Computed values

r2SCAN run on orthorhombic InSbSe3 (No. 62) finished: theoretical smallest direct gap = 1.372 eV [experiment: band gap = 0.92 eV (optical measurement)]